| formula | symmetry | case | theory | remark | result | observed |
|---|---|---|---|---|---|---|
| BaCO3 | C2/m | - | TASK | - | calculated minimum direct energy gap 6.568 eV | - |
| monoclinic LiO (lithium peroxide) | C2/m | at 1.5 GPa | HSE06 | - | calculated minimum direct energy gap 5.203 eV | LiO (P63/mmc) at ambient pressure: optical gap 3.0 eV (powder, 295 K, UV/Vis diffuse reflectance) |
| tetragonal Li₃SbTe₄ | I-42m | - | AM05 | - | calculated minimum direct energy gap 0.787 eV | - |
| Cd2HgZn3S6 | P3m1 | - | HSE06 | - | calculated minimum direct energy gap 1.903 eV; harmonic average of the effective mass of holes over crystal directions 0.524 m0 | - |
| trigonal GaInSe₂ | P3m1 | - | LDA | - | calculated minimum direct energy gap 0.319 eV | - |
| tetragonal Cu₂CdGeSe₄ (copper cadmium germanium selenide) | I-42m | on the lattice of Cu2CdSnSe4 | HSE06 | - | calculated minimum direct energy gap 0.700 eV | unstrained Cu2CdGeSe4 (tetragonal stannite, I-42m): band gap 1.2 eV (single crystal, 300 K, optical absorption) |
| rhombohedral Sn₄SSe₃ | R-3m | -2.4% uniaxial strain along [1-100] | LC-ωPBE+SOC | doubtful: the cells may be in different spin or electronic states, so their differences needn't come from the stated change | calculated minimum direct energy gap 0.293 eV; E_strain 8.127 meV/atom; tension-positive uniaxial stress -1.518 GPa | unstrained Sn4SSe3 (alloy, Pnma): band gap 0.94 eV (300 K) |
| NaPS | P21/m | - | HSE06 | - | calculated minimum direct energy gap 1.298 eV; harmonic average of the effective mass of holes over crystal directions 0.474 m0 | - |
| trigonal In₆N₅As | P31m | - | HSE06 | - | calculated minimum direct energy gap 0.378 eV | - |
| trigonal Pt₂TiS₂Se₄ | P3m1 | on the lattice of HfPt2S2Se4 | vdW-DF2 | doubtful: the gap is so narrow that the bands may be crossed or inverted | calculated minimum direct energy gap 0.100 eV | - |
| tetragonal AlGaScN₃ | I4mm | - | HSE06 | - | calculated minimum direct energy gap 1.976 eV | - |
| trigonal Be₂LiKP₂ | P-3m1 | - | mBEEF | - | calculated minimum direct energy gap 2.390 eV | - |
| YNbO4 | I41/amd | - | PBEsol | - | calculated minimum direct energy gap 4.090 eV | YNbO4 (C2/c): band gap 4.1 eV (powder, absorption edge and luminescence excitation) |
| rhombohedral B₂PSb | R3m | +1.5% uniaxial strain along [0001], other dimensions held | PBEsol | doubtful: the gap is so narrow that the bands may be crossed or inverted | calculated minimum direct energy gap 1.005 eV | - |
| rhombohedral LaAsO₃ | R3m | - | AM05 | - | calculated minimum direct energy gap 4.322 eV | - |
| monoclinic Ag₂SrBaS₂Se | Cm | - | HSE06 | - | calculated minimum direct energy gap 1.967 eV | - |